Simulation summary

r2SCAN predicts that Mo2 Si6 W1 (space group C222) (remark: doubtful: it includes the strain energy of another functional's geometry) has a formation energy of -0.37 eV per atom.
PBE predicts that C substituting for N in MoN (space group P63/mmc) (1 in 16) (remark: doubtful: it includes the strain energy of another functional's geometry) has a substitution energy of 0.32 eV.
PBEsol predicts that the (11-20) Ni1 Pd1 Si4 surface (space group R-3m) (t_film = 3.9 Å) has a mean distance to the nearest neighbour of 2.355 Å, a distance between the film's outermost nuclei of 2.259 Å and a shortest distance between two atoms of 2.286 Å.
PBEsol gives an Al substitutional on Zn (site 5 of 5) in Hg1 S3 Se3 Zn5 (space group P3m1) (20% Al substitution) (remark: doubtful) a net spin moment of the cell of 0.102 μB and a largest spin moment on one atom of 0.018 μB.
PBE gives the (11-20) Pb1 Se2 Sn1 surface (space group R-3m) (t_film = 8.7 Å) an electron affinity of 3.67 eV.
r2SCAN gives the (11-20) Hf1 O3 Pd1 surface (space group R-3) (t_film = 11.0 Å) (remark: doubtful: it includes the strain energy of another functional's geometry) a surface energy of -0.28 J/m².
LDA predicts that a neutral vacancy on the Cu sublattice (site 2 of 4) in Ag1 Cu7 O4 (space group P2/m) (vs. pure elements, 24 atoms/cell) (remark: doubtful: it includes the strain energy of another functional's geometry) has a formation energy of 0.90 eV.
PBEsol gives the (100) ordered In0.5Ga0.5N surface (space group Pmn21) (t_film = 6.7 Å) a mean distance to the nearest neighbour of 1.937 Å, a distance between the film's outermost nuclei of 5.331 Å and a shortest distance between two atoms of 1.839 Å.
PBE predicts that the (010) C1 N2 Ta3 surface (space group Ama2) (t_film = 13.6 Å) has a density of states within about 0.2 eV of the Fermi level of 0.380 states/eV per atom.
PBE+rVV10L+U gives chromium niobate (CrNbO4) (space group I41md) a calculated band gap of 1.87 eV. Experimentally, CrNbO4 (alloy, P42/mnm) has a band gap of 2.39 eV (UV-vis diffuse reflectance).
PBEsol predicts that a Pb substitutional on Ba in Ba2 Mn1 O6 Ti1 (space group Fm-3m) (site fraction 1/8) (remark: not the ground state; doubtful) has a substitution energy of 4.19 eV.
LDA+U predicts that the (001) surface of TiO2-II (space group Pbcn) (4.9 Å film) has a calculated smallest direct gap of 2.732 eV. As measured, bulk TiO2 (anatase, I41/amd) has a smallest direct gap of 3.98 eV (experiment quoted from earlier work).
PBEsol gives Al5 As3 Ga1 P3 (space group Cm) a Vickers hardness (empirical estimate) of 6.538 GPa, a longitudinal speed of sound in a polycrystal of 6.380 km/s, a transverse speed of sound in a polycrystal of 3.595 km/s and an elastic Debye temperature of 427.7 K.
mBJ gives a N substitutional on O (next to 1 W) in tetragonal tungsten trioxide (space group P4/ncc) (4.17% N substitution) a net spin moment of the cell of 1 μB.
r2SCAN+D3(BJ) predicts that the (11-20) Cu2 In1 O4 Sc1 surface (space group P-3m1) (t_film = 6.5 Å) has a calculated smallest direct gap of 0.857 eV.
r2SCAN gives the (100) ordered In0.5Al0.5P surface (space group P-4m2) (t_film = 6.0 Å) a surface energy of 0.92 J/m².